Simulation summary

As4Se3 (R-3m, No. 166) by rev-vdW-DF2 → volume 22.7 Å³/atom
Ge5Si4C (Imm2), at 10 GPa by r2SCAN → longest distance from Ge to its first shell of neighbours 2.337 Å, change in volume -8.418 %
SrPdBr6 (R-3, No. 148) by PBEsol (remark: without LO-TO splitting) → highest zone-center phonon 248 cm-1
BaYFeNiO5 (P4mm, No. 99) by HSE06 (remark: doubtful) → magnetic moment 0.33 μB/atom
Ga2Ge3S3Te3 (R3m, No. 160) by rVV10 → density of states within about 0.4 eV of the Fermi level 0.287 states/eV per atom
Si5Ge6C (Pm, No. 6) by GFN1-xTB (tight binding) → density of states within about 0.4 eV of the Fermi level 0.137 states/eV per atom
Ga2BPAs2 (Imm2, No. 44), under biaxial strain of +3% in the (001) plane by HSE06 → volume 19.2 Å³/atom
C32H16O6 (P2_1/c, No. 14) by r2SCAN+D3(BJ) → volume 10.0 Å³/atom [experiment: volume = 10.56 Å³/atom (diffraction)]